{"compound": "MnGaF5", "space_group": "C2/c", "method": "the RPA on the spins' coupling (on r2SCAN+U's orbitals)", "remark": "too small to rank the orders", "RPA ferromagnetic stabilization energy [meV per magnetic atom]": -2}
{"compound": "BeCdGe2P4", "space_group": "I-4", "system": "(110) slab", "method": "DFT-r2SCAN", "γ_surf [J/m^2]": 0.85}
{"compound": "Ho2Ru3Ge5", "space_group": "Ibam", "method": "DFT-r2SCAN", "volume [Å3/atom]": 17.4}
{"compound": "Cr3SeI4Cl3", "space_group": "P3m1", "method": "DFT-HSE06", "calculated band gap [eV]": 1.68}
{"compound": "δ′-SrSiO3", "space_group": "P21/c", "experimental value": "SrSiO3 (Pm-3m): bulk modulus 211 GPa (diamond-anvil cell P-V data)", "method": "DFT-r2SCAN", "bulk modulus B_0 [GPa]": 86}
{"compound": "Co2C", "space_group": "Pnnm", "system": "(120) slab", "method": "DFT-r2SCAN", "workfunction [eV]": 4.88}
{"compound": "orthorhombic LaScO3", "space_group": "Pnma", "method": "DFT-r2SCAN", "bulk modulus B_0 [GPa]": 167}
{"compound": "In3CrO6", "space_group": "Ia-3", "method": "DFT-HSE06", "calculated band gap [eV]": 3.25}
{"compound": "spinel CoFe2O4", "space_group": "Fd-3m", "experimental value": "bulk modulus 179.4 GPa (inverse spinel, 298 K, reciprocal of compressibility)", "method": "r2SCAN+U", "bulk modulus B_0 [GPa]": 183}
{"compound": "CuMnGaS3", "space_group": "Cm", "method": "DFT-r2SCAN", "elastic shear modulus [GPa]": 28, "modulus of elasticity [GPa]": 75}
{"compound": "gamma-Ca3(PO4)2", "method": "DFT-HSE06", "calculated minimum direct band gap [eV]": 7.48}
{"compound": "Zn4TeSe3", "space_group": "P-43m", "method": "HSEsol", "calculated band gap [eV]": 2.01}
{"compound": "SrMgF4", "space_group": "C2/c", "system": "compare: mixture", "method": "BEEF-vdW", "energy of formation ΔE_f at the BEEF-vdW level [eV per atom]": -3.857, "formation energy uncertainty from the BEEF-vdW ensemble [eV per atom]": 0.286, "ensemble error estimate for the energy with respect to the mixture of competing phases [meV atom⁻¹]": 6, "fraction of ensemble samples in which its formation from the competing phases is energetically favourable [%]": 0.00}
{"compound": "Cd4BeTe5", "space_group": "Imm2", "system": "light: lamp, lifetime: 1, gap: HSE06, bands: semilocal", "method": "a photovoltaic cell's simulation (drift-diffusion, with HSE06's gap and AMSET on r2SCAN's bands)", "photovoltaic efficiency η under lamplight [%]": 26.7, "V_oc under lamp light [V]": 0.77, "short-circuit current per unit incident power under lamp illumination [mA/W]": 453, "fill factor (FF) under the lamp [%]": 77}
{"compound": "Nd2OsSi2", "space_group": "C2/m", "method": "r2SCAN+rVV10", "remark": "4f moments left out; the magnetic order is undecided", "total magnetic moment per atom [μB per atom]": 0.07}
{"compound": "CaFe4Al8", "space_group": "I4/mmm", "system": "(111) slab", "method": "DFT-r2SCAN", "γ_surf [J/m^2]": 1.65}
{"compound": "BaSeF", "space_group": "C2/m", "method": "r2SCAN+rVV10", "elastic shear modulus [GPa]": 23, "modulus of elasticity [GPa]": 60}
{"compound": "BaSrCaMoO6", "space_group": "F-43m", "method": "DFT-r2SCAN", "total magnetic moment per atom [μB per atom]": 0.00}
{"compound": "KCuZnTe2", "space_group": "I-4m2", "experimental value": "KCuZnTe2 (tetragonal, I4/mmm): density 5.172 g/cm³ (X-ray density)", "method": "r2SCAN+rVV10", "D_calc [g cm⁻³]": 5.30, "formation energy ΔE_cp relative to the most competing phases [meV atom⁻¹]": 32, "crystal binding energy relative to isolated atoms [eV per atom]": 2.97}
{"compound": "Nd2NiMnO6", "space_group": "P21/c", "method": "r2SCAN+U", "remark": "4f moments left out", "total magnetic moment per atom [μB per atom]": 0.50}
{"compound": "Mg3FeO4", "space_group": "C2/m", "method": "r2SCAN+U", "calculated minimum direct band gap [eV]": 2.48}
{"compound": "RbInMo2O8", "space_group": "P-3m1", "method": "DFT-r2SCAN", "E_form [eV per atom]": -2.14}
{"compound": "Zn4BeS5", "space_group": "I-4", "method": "DFT-r2SCAN", "D_calc [g cm⁻³]": 3.89, "formation energy ΔE_cp relative to the most competing phases [meV atom⁻¹]": 9, "crystal binding energy relative to isolated atoms [eV per atom]": 3.47}
{"compound": "Y3Pt", "space_group": "Pnma", "system": "(010) slab", "method": "DFT-r2SCAN", "γ_surf [J/m^2]": 1.05}